Simulation summary

CaGa₂ (P6₃/mmc); PBEsol; basal-plane ρ_e-ph at 300 K 19.88 μΩ cm; phonon contribution to the c-axis resistivity at 300 K 48.25 μΩ cm; λ_e-ph 0.123; electron mean free path (EMFP) at 300 K 24.36 nm
Ti₄CuAlN₂ (P-6m2); r2SCAN; basal-plane ρ_e-ph at 300 K 38.11 μΩ cm; phonon contribution to the c-axis resistivity at 300 K 92.50 μΩ cm; λ_e-ph 0.523; electron mean free path (EMFP) at 300 K 4.038 nm
BaRuZnGe₂ (I-4m2); r2SCAN; basal-plane ρ_e-ph at 300 K 28.81 μΩ cm; phonon contribution to the c-axis resistivity at 300 K 186.5 μΩ cm; λ_e-ph 0.530; electron mean free path (EMFP) at 300 K 4.298 nm
ZrV2N3 (R32); r2SCAN; basal-plane ρ_e-ph at 300 K 173.5 μΩ cm; phonon contribution to the c-axis resistivity at 300 K 74.48 μΩ cm; λ_e-ph 0.623; electron mean free path (EMFP) at 300 K 1.730 nm
LaRhZnGe₂ (I-4m2); r2SCAN; basal-plane ρ_e-ph at 300 K 63.75 μΩ cm; phonon contribution to the c-axis resistivity at 300 K 45.37 μΩ cm; λ_e-ph 0.646; electron mean free path (EMFP) at 300 K 3.550 nm
YTiPt (P4/nmm), on the lattice of YScPt; r2SCAN; basal-plane ρ_e-ph at 300 K 61.45 μΩ cm; phonon contribution to the c-axis resistivity at 300 K 113.6 μΩ cm; λ_e-ph 0.559; electron mean free path (EMFP) at 300 K 2.426 nm
MoTa₂V₃C₃ (P3m1); r2SCAN; basal-plane ρ_e-ph at 300 K 29.88 μΩ cm; phonon contribution to the c-axis resistivity at 300 K 21.81 μΩ cm; λ_e-ph 0.362; electron mean free path (EMFP) at 300 K 7.794 nm
Sr2CuZn (R3m); r2SCAN; basal-plane ρ_e-ph at 300 K 15.96 μΩ cm; phonon contribution to the c-axis resistivity at 300 K 15.38 μΩ cm; λ_e-ph 0.264; electron mean free path (EMFP) at 300 K 11.05 nm
Sr₂AlO₄ (I4/mmm); PBEsol (remark: doubtful); basal-plane ρ_e-ph at 300 K 86.39 μΩ cm; phonon contribution to the c-axis resistivity at 300 K 93.42 μΩ cm; λ_e-ph 0.402; electron mean free path (EMFP) at 300 K 2.593 nm
W₂NbSb (P4₂/mmc), on the lattice of Ta2NbSb; PBEsol; basal-plane ρ_e-ph at 300 K 27.94 μΩ cm; phonon contribution to the c-axis resistivity at 300 K 28.77 μΩ cm; λ_e-ph 0.657; electron mean free path (EMFP) at 300 K 3.884 nm
CuAl₃ (P-3m1); PBEsol; basal-plane ρ_e-ph at 300 K 4.756 μΩ cm; phonon contribution to the c-axis resistivity at 300 K 4.371 μΩ cm; λ_e-ph 0.361; electron mean free path (EMFP) at 300 K 17.15 nm
TiRhCuSi₂ (I-4m2), on the lattice of ZrRhCuSi2; PBEsol; basal-plane ρ_e-ph at 300 K 50.43 μΩ cm; phonon contribution to the c-axis resistivity at 300 K 43.23 μΩ cm; λ_e-ph 0.404; electron mean free path (EMFP) at 300 K 3.808 nm
PdB₃ (P-6m2); PBEsol; basal-plane ρ_e-ph at 300 K 34.75 μΩ cm; phonon contribution to the c-axis resistivity at 300 K 8.453 μΩ cm; λ_e-ph 0.691; electron mean free path (EMFP) at 300 K 5.578 nm
CaAgGa₂Ge (I4mm); r2SCAN; basal-plane ρ_e-ph at 300 K 13.79 μΩ cm; phonon contribution to the c-axis resistivity at 300 K 89.77 μΩ cm; λ_e-ph 0.363; electron mean free path (EMFP) at 300 K 12.28 nm
MgSc₃Ru₂ (P4/mmm); PBEsol; basal-plane ρ_e-ph at 300 K 13.54 μΩ cm; phonon contribution to the c-axis resistivity at 300 K 10.73 μΩ cm; λ_e-ph 0.241; electron mean free path (EMFP) at 300 K 10.43 nm
BaMgPt₂Zn (I-4m2); r2SCAN; basal-plane ρ_e-ph at 300 K 18.50 μΩ cm; phonon contribution to the c-axis resistivity at 300 K 17.27 μΩ cm; λ_e-ph 0.234; electron mean free path (EMFP) at 300 K 12.70 nm
TiP-type ZrAs, at 5 GPa; PBEsol; basal-plane ρ_e-ph at 300 K 24.68 μΩ cm; phonon contribution to the c-axis resistivity at 300 K 35.09 μΩ cm; λ_e-ph 0.203; electron mean free path (EMFP) at 300 K 10.81 nm; vs observed: ZrAs (P63/mmc) at ambient pressure: resistivity 393 μΩ cm (powder, 300 K, four-lead)
Ti₂S (P6₃/mmc), on the lattice of Zr2S; r2SCAN (remark: doubtful); basal-plane ρ_e-ph at 300 K 151.9 μΩ cm; phonon contribution to the c-axis resistivity at 300 K 118.8 μΩ cm; λ_e-ph 0.432; electron mean free path (EMFP) at 300 K 2.171 nm; vs observed: unstrained Ti2S (Pnnm): resistivity 300 μΩ cm (293 K)
BaRh₂Zn (R-3m); PBEsol (remark: doubtful); basal-plane ρ_e-ph at 300 K 41.36 μΩ cm; phonon contribution to the c-axis resistivity at 300 K 135.8 μΩ cm; λ_e-ph 0.237; electron mean free path (EMFP) at 300 K 10.90 nm
V₃Mo₃Si₂ (R32); PBEsol; basal-plane ρ_e-ph at 300 K 38.60 μΩ cm; phonon contribution to the c-axis resistivity at 300 K 34.60 μΩ cm; λ_e-ph 0.345; electron mean free path (EMFP) at 300 K 5.292 nm
MgPd₅Se (P4/mmm), on the lattice of MgPd5Te; r2SCAN; basal-plane ρ_e-ph at 300 K 40.35 μΩ cm; phonon contribution to the c-axis resistivity at 300 K 24.11 μΩ cm; λ_e-ph 0.304; electron mean free path (EMFP) at 300 K 8.728 nm
Ta₃MoW₄ (P4/mmm); r2SCAN; basal-plane ρ_e-ph at 300 K 4.524 μΩ cm; phonon contribution to the c-axis resistivity at 300 K 5.837 μΩ cm; λ_e-ph 0.230; electron mean free path (EMFP) at 300 K 19.75 nm
Ni₂SnSb (P-6m2), +2.4% biaxial strain in the (0001) plane; PBEsol; basal-plane ρ_e-ph at 300 K 5.875 μΩ cm; phonon contribution to the c-axis resistivity at 300 K 15.82 μΩ cm; λ_e-ph 0.252; electron mean free path (EMFP) at 300 K 13.73 nm
Ca₂PdN₂ (I4/mmm); PBEsol; basal-plane ρ_e-ph at 300 K 36.93 μΩ cm; phonon contribution to the c-axis resistivity at 300 K 35.23 μΩ cm; λ_e-ph 0.389; electron mean free path (EMFP) at 300 K 4.995 nm